{"compound": "NaGaS2", "space_group": "I-42d", "method": "r²SCAN", "volume [Å³/atom]": 22.7}
{"compound": "Ga3 Lu1 O6", "space_group": "P2_1/c", "method": "r²SCAN", "volume [Å³/atom]": 11.7}
{"compound": "H3 Mo2 Re2", "space_group": "P3m1", "method": "r²SCAN", "volume [Å³/atom]": 9.7}
{"compound": "Bi2 O4 Zn1", "space_group": "Cc", "method": "r²SCAN+rVV10", "volume [Å³/atom]": 15.0}
{"compound": "Zn4BeTe5", "space_group": "R3m", "method": "HSE06+D3", "volume [Å³/atom]": 26.3}
{"compound": "Ag3 O4 V1", "space_group": "Pna2_1", "method": "HSEsol", "volume [Å³/atom]": 14.0, "measured": "Ag3 O4 V1 (C2/c): volume = 14.55 Å³/atom (153 K, diffraction)"}
{"compound": "Cr3 O8 Rb1", "space_group": "P-3", "method": "r²SCAN", "volume [Å³/atom]": 15.1}
{"compound": "Ge1 In2 Se5", "space_group": "Cmce", "method": "r²SCAN+rVV10", "volume [Å³/atom]": 28.2}
{"compound": "O5 Ti1 Y2", "space_group": "P2_1/m", "method": "r²SCAN+rVV10", "volume [Å³/atom]": 13.2}
{"compound": "Cu1 Sn1 W2", "space_group": "P3", "method": "r²SCAN", "volume [Å³/atom]": 19.1}
{"compound": "Ti2GeWN6", "space_group": "P21/c", "method": "r²SCAN", "volume [Å³/atom]": 11.4}
{"compound": "Ca1 O6 Ru1 Sc1 Sr1", "space_group": "P2_1", "method": "r²SCAN", "volume [Å³/atom]": 12.3}